CdP2 (No. 33), W dopant on a Cd site, substituted fraction x = 1/8 | DD-PBE0 | calculated widest gap near the Fermi level: 0.686 eV | calculated gap between filled and empty levels: 0.686 eV [expt.: undoped CdP2 (phase not stated): band gap 1.93 eV (approximate)]
W3MoS7Se (Pm), Br substituting for S (site 6 of 7), 1 in 28 | rVV10 | calculated widest gap near the Fermi level: 0.777 eV | calculated gap between filled and empty levels: 0.000 eV
YBa2O3F (No. 129), Ca dopant on a Ba site (5-fold site), substituted fraction x = 1/8 | HISS | calculated widest gap near the Fermi level: 5.527 eV | calculated gap between filled and empty levels: 5.527 eV
Mg2SiO4 (No. 227), Co dopant on a Mg site, substituted fraction x = 1/16 | r2SCAN+rVV10 | calculated widest gap near the Fermi level: 2.610 eV | calculated gap between filled and empty levels: 0.000 eV [expt.: undoped Mg2SiO4 (forsterite, Pnma): optical gap 7.5 eV (single crystal, onset of absorption, possibly excitonic, band gap may be higher, optical transmission)]
HgAg2SiSe3Te (No. 8), Sb dopant on a Se site (site 2 of 2), substituted fraction x = 1/12 | HSE06 hybrid DFT | calculated widest gap near the Fermi level: 0.217 eV | calculated gap between filled and empty levels: 0.000 eV
Pt2ZrS2Se4 (No. 8), Sb dopant on a S site (next to 1 Pt and 2 Zr), doped with 12.5% antimony | r2SCAN0 (remark: doubtful: the k-mesh, or the interpolation on it, may be too coarse) | calculated widest gap near the Fermi level: 1.223 eV | calculated gap between filled and empty levels: 1.223 eV
RuOsP4 (No. 10) | HSE06 hybrid DFT | calculated widest gap near the Fermi level: 1.200 eV | calculated gap between filled and empty levels: 1.200 eV
In3Se2S (P3m1), neutral Se vacancy (site 1 of 4), 48-atom cell | GW (G0W0@r2SCAN) | calculated widest gap near the Fermi level: 0.969 eV | calculated gap between filled and empty levels: 0.969 eV
La2MgGeO6 (No. 148), Re dopant on a Ge site, substituted fraction x = 1/4 | r2SCAN+rVV10 (remark: doubtful) | calculated widest gap near the Fermi level: 2.090 eV
ordered Mg0.5Zn0.5O (No. 25), neutral vacancy on the Zn sublattice (site 1 of 3), 32-atom supercell | CAM-B3LYP (remark: doubtful) | calculated widest gap near the Fermi level: 3.498 eV [expt.: Mg0.5Zn0.5O (alloy): band gap 4.5 eV (film, metastable solid solution)]
GaBNP (No. 156) | DD-RSH-CAM | calculated widest gap near the Fermi level: 1.481 eV | calculated gap between filled and empty levels: 1.481 eV
Sr2SiS4 (No. 11) | r2SCAN meta-GGA | calculated widest gap near the Fermi level: 3.402 eV | calculated gap between filled and empty levels: 3.402 eV [expt.: band gap 4.35 eV (monoclinic P21/m, powder, diffuse reflectance)]
Cd3ZnSeTe3 (Pmm2), Al substituting for Cd (next to 1 Se and 3 Te), 1 in 12 | HSE06 hybrid DFT | calculated widest gap near the Fermi level: 1.433 eV | calculated gap between filled and empty levels: 0.000 eV
ordered MgSe0.5Te0.5 (No. 123) | DFT (PBEsol) | calculated widest gap near the Fermi level: 0.708 eV | calculated gap between filled and empty levels: 0.708 eV
CoAgF4 (No. 65), Zn dopant on a Co site, substituted fraction x = 1/4 | HSE06 hybrid DFT (remark: not the ground state; doubtful) | calculated widest gap near the Fermi level: 1.071 eV
Te2As2Se, neutral Te antisite on the Se site in a sheet, 60-atom supercell | WC | calculated widest gap near the Fermi level: 0.726 eV | calculated gap between filled and empty levels: 0.726 eV
Ga4TeSe2S (No. 156), Sb dopant on a S site, substituted fraction x = 1/4 | PBE0 (remark: doubtful) | calculated widest gap near the Fermi level: 0.874 eV | net spin moment of the cell: 0.500 μB | largest spin moment on one atom: 0.129 μB
SrSn2Te3 (Pmc21), neutral Te-on-Sn antisite (6-fold site), 24-atom cell | DFT (PBEsol) | calculated widest gap near the Fermi level: 0.243 eV | calculated gap between filled and empty levels: 0.000 eV
Zn3MgSeTe3 (No. 8), neutral vacancy on the Te sublattice (next to 4 Zn), 32-atom supercell | HSE06 hybrid DFT | calculated widest gap near the Fermi level: 1.612 eV | calculated gap between filled and empty levels: 1.612 eV
TiBa2O4 (No. 14), Si dopant on a Ti site, substituted fraction x = 1/4 | HSE06 hybrid DFT | calculated widest gap near the Fermi level: 5.770 eV | calculated gap between filled and empty levels: 5.770 eV
Sn4AuRb3 (No. 59), Hg dopant on an Au site, substituted fraction x = 1/4 | MS-PBEl (remark: doubtful) | calculated widest gap near the Fermi level: 0.391 eV
CrMgCs2H6 (No. 164), neutral vacancy on the Cs sublattice, 30-atom supercell | TASK | calculated widest gap near the Fermi level: 2.403 eV | calculated gap between filled and empty levels: 0.000 eV
Gd2Cl3 (No. 12), neutral vacancy on the Gd sublattice (5-fold site), 30-atom supercell | HSE06+SOC | calculated widest gap near the Fermi level: 0.771 eV | calculated gap between filled and empty levels: 0.771 eV [expt.: undoped Gd2Cl3 (C2/m): band gap 0.85 eV (from slope of log resistivity vs 1/T, resistivity versus temperature)]
Sc5Al3N8 (P2/m), neutral Al-on-Sc antisite (site 3 of 4), 32-atom cell | HSE06 hybrid DFT | calculated widest gap near the Fermi level: 1.661 eV | calculated gap between filled and empty levels: 1.661 eV